When a substitutional Zn dopant in Ni [Fm-3m, no. 225] (site fraction 1/27) is calculated with DFT (PBEsol) (remark: doubtful), the net spin moment of the cell is 15.79 μB.

We ran DFT (PBEsol) on the (111) NbCd<sub>3</sub> surface [Pm-3m, no. 221] (7.3 Å thin film) and found that its mean distance to the nearest neighbour is 2.944 Å, its distance between the film's outermost nuclei is 5.043 Å and its shortest distance between two atoms is 2.889 Å.

We ran DFT (PBE) on the (11-20) Nb<sub>2</sub>C surface [P-3m1, no. 164] (6.3 Å thin film) and found that its mean distance to the nearest neighbour is 2.111 Å, its distance between the film's outermost nuclei is 4.575 Å and its shortest distance between two atoms is 2.072 Å.

We ran DFT (PBEsol) on the (110) TaReS<sub>2</sub>Te<sub>2</sub> surface [Imm2, no. 44] (10.2 Å thin film) and found that its work function is 4.69 eV.

We ran GFN1-xTB (tight binding) on Al substituting for Ti in a sheet of TiS2 (14.3% Al) and found that its density of states within about 0.4 eV of the Fermi level is 0.455 states/eV per atom.

When neutral antisite Bi on the Ge sublattice in a sheet of GeBi<sub>2</sub>Te<sub>4</sub> (in-plane strain ε<sub>xx</sub> = ε<sub>yy</sub> = +3%, 28 atoms per cell) is calculated with DFT (PBE) (remark: doubtful), the work function is 4.27 eV.

We ran DFT (PBEsol) on InGaS3 [R32] and found that its shear modulus (Hill average) is 29.05 GPa, its Young's modulus (Hill average) is 78.64 GPa, its elastic constant C11 is 142.2 GPa and its elastic constant C12 is 81.13 GPa.

When a two-dimensional (2D) nanosheet of PdTa<sub>2</sub>S<sub>4</sub>Se<sub>2</sub> [C2/m, no. 12] (2 monolayers) is calculated with PBE+D3(BJ), the mean distance to the nearest neighbour is 2.440 Å, the height between the outermost atoms is 9.477 Å and the mean spacing of the layers is 5.842 Å.

We ran DFT (PBEsol) on the (010) MgSnO<sub>2</sub> surface [P2<sub>1</sub>/m, no. 11] (7.0 Å thin film) and found that its calculated band gap is 1.72 eV.

When Cs2Rb2WSeO6 [P3] is calculated with DFT-LDA, the volume is 22.5 Å³/atom.

When neutral antisite Zn on the Sn sublattice in normal spinel Zn<sub>2</sub>SnO<sub>4</sub> (28-atom host supercell, chemical potentials taken from the elemental phases) is calculated with DFT (PBE), the formation energy is 3.05 eV.

When neutral antisite Mg on the Tl sublattice (site 1 of 2) in Mg<sub>3</sub>Hf<sub>3</sub>Tl<sub>2</sub> [Amm2, no. 38] (32-atom host supercell, chemical potentials taken from the elemental phases) is calculated with DFT-LDA, the formation energy is 0.66 eV.

We ran DFT-LDA on the (11-20) surface of PbSiGe2 [R3m] (6.3 Å film) and found that its work function is 4.74 eV.

When the (100) surface of In4AlP2As3 [I-4m2] (6.3 Å film) is calculated with DFT (PBEsol), the calculated smallest direct gap is 0.854 eV.

We ran r2SCAN meta-GGA on In substituting for Mg (7-fold site) in anti-La2O3-type Mg<sub>3</sub>Sb<sub>2</sub> (site fraction 1/27) (remark: doubtful) and found that its substitution energy is 1.25 eV.

When the (10-10) NiAs-type MgTe surface [P6<sub>3</sub>/mmc, no. 194] (14.5 Å thin film) is calculated with HSE06 hybrid DFT, the calculated band gap is 1.93 eV. As measured, bulk MgTe (F-43m) has a band gap of 3.6 eV.

We ran PET-OMAD-S+D3(BJ) (machine-learned potential) on a neutral vacant Al site (next to 3 As and 1 Sb) in ordered AlSb<sub>0.25</sub>P<sub>0.25</sub>As<sub>0.5</sub> [Pm, no. 6] (32-atom host supercell, chemical potentials taken from the elemental phases) and found that its formation energy is 2.66 eV.

When Ga<sub>2</sub>AlBAs<sub>4</sub> [Pm, no. 6] is calculated with GFN1-xTB (tight binding), the bulk modulus is 73 GPa.

When CsO<sub>3</sub>Cl [Pmn2<sub>1</sub>, no. 31] is calculated with PW91, the calculated band gap is 5.27 eV.

We ran r2SCAN meta-GGA on the (11-20) surface of ScAuGe [P63mc] (6.5 Å film) (remark: doubtful: it includes the strain energy of another functional's geometry) and found that its surface energy is 1.45 J/m2.

When the (0001) beta-Si<sub>3</sub>N<sub>4</sub> surface (4.4 Å thin film) is calculated with HSE06@PBE, the electron affinity is 4.21 eV. As measured, Si3N4 (amorphous) has an electron affinity of 2.1 eV.

We ran DFT (PBE) on Mn substituting for Nb in TaNb<sub>2</sub>P<sub>3</sub> [P-6m2, no. 187] (site fraction 1/8) and found that its substitution energy is 1.92 eV.

When F substituting for O (6-fold site) in Mg<sub>2</sub>H<sub>2</sub>O<sub>3</sub> [P-3m1, no. 164] (site fraction 1/12) is calculated with rev-vdW-DF2 (remark: doubtful), the net spin moment of the cell is 0.125 μB and the largest spin moment on one atom is 0.002 μB.

When a two-dimensional (2D) nanosheet of YCI is calculated with r2SCAN meta-GGA, the density of states within about 0.4 eV of the Fermi level is 0.253 states/eV per atom.

We ran DFT (PBEsol) on β-MoO<sub>3</sub> and found that its volume is 13.3 Å³/atom. In the lab, MoO3 (Pnma) shows a volume of 12.69 Å³/atom (diffraction).

We ran PET-OMat-S+D3(BJ) (machine-learned potential) on ordered Al<sub>0.25</sub>In<sub>0.5</sub>Ga<sub>0.25</sub>As<sub>0.5</sub>P<sub>0.5</sub> [Cmm2, no. 35] and found that its volume is 24.1 Å³/atom.

We ran r2SCAN meta-GGA on the (11-20) PtNi<sub>2</sub>Si<sub>6</sub> surface [P-3m1, no. 164] (3.9 Å thin film) (remark: doubtful: it includes the strain energy of another functional's geometry) and found that its surface energy is 1.30 J/m2.

When the (001) rock-salt ZrC surface (14.0 Å thin film) is calculated with DFT (PBE), the work function is 4.05 eV. As measured, ZrC (Fm-3m) has a work function of 3.8 eV.

We ran DFT (PBEsol) on the (100) ordered Hf<sub>0.8</sub>Zr<sub>0.2</sub>C surface [C2/m, no. 12] (18.9 Å thin film) and found that its work function is 3.86 eV.

We ran DFT (PBEsol) on CdHgSTe [P3m1] and found that its lattice constant a is 4.373 Å, its lattice constant c is 7.171 Å, its density is 6.609 g/cm³, its mean distance to the nearest neighbour is 2.605 Å and its shortest distance between two atoms is 2.516 Å.

When a (10-10)-oriented film of Sc<sub>2</sub>Pb (roughly 9 Å in thickness, outermost Sc sites occupied by Y) is calculated with DFT (PBE), the density of states within about 0.2 eV of the Fermi level is 1.574 states/eV per atom.

When a (11-20)-oriented film of KCaCO<sub>3</sub>F (film thickness ~8 Å) is calculated with HSE06 hybrid DFT, the ionization energy is 7.04 eV.